Formula	Space group	System	Functional	Result	experimental value
Al₅Mo	No. 182	-1% [0001] uniaxial strain	PBEsol	mean atomic volume 15.0 Å3/atom	unstrained Al5Mo (P6322): volume = 15.43 Å³/atom (diffraction)
8H-SiC	-	+3% (101̄0) biaxial strain, out-of-plane dimension fixed	GFN1-xTB (tight binding)	theoretical band gap Eg 2.02 eV	unstrained SiC (8H, P63mc): band gap = 2.86 eV (indirect, exciton gap)